crystal; space group; system; method; V/N [Å3/atom]; observed
Cd2GeSe4; Ama2; -; r²SCAN; 28.1; -
trigonal Ge₄SiC; P3m1; under biaxial strain of -1% in the (0001) plane; PET-MAD-S 1.6 (machine-learned potential); 18.0; -
hexagonal Ti₄SnSiC₂; P6̄m2; -; r²SCAN; 13.9; -
cubic Cs₂KTiF₆; Fm3̄m; under biaxial strain of -2.25% in the (111) plane; GGA-PBEsol; 18.1; unstrained Cs2KTiF6 (Fm-3m): volume 18.93 Å³/atom (diffraction)
rhombohedral Pd₃Ni₃Ag₂AuSn₆; R3; under biaxial strain of +1% in the (101̄0) plane; PET-OMAD-S (machine-learned potential); 17.9; -
tetragonal YZrN₂; P4/mmm; -; PET-OMat-S (machine-learned potential); 13.3; -
trigonal SrNiSO₆; P312; under biaxial strain of -0.5% in the (0001) plane; r²SCAN; 11.4; -
tetragonal CuSe; I4/m; -; GGA-PBEsol; 20.0; CuSe (P63/mmc): volume 19.31 Å³/atom (diffraction)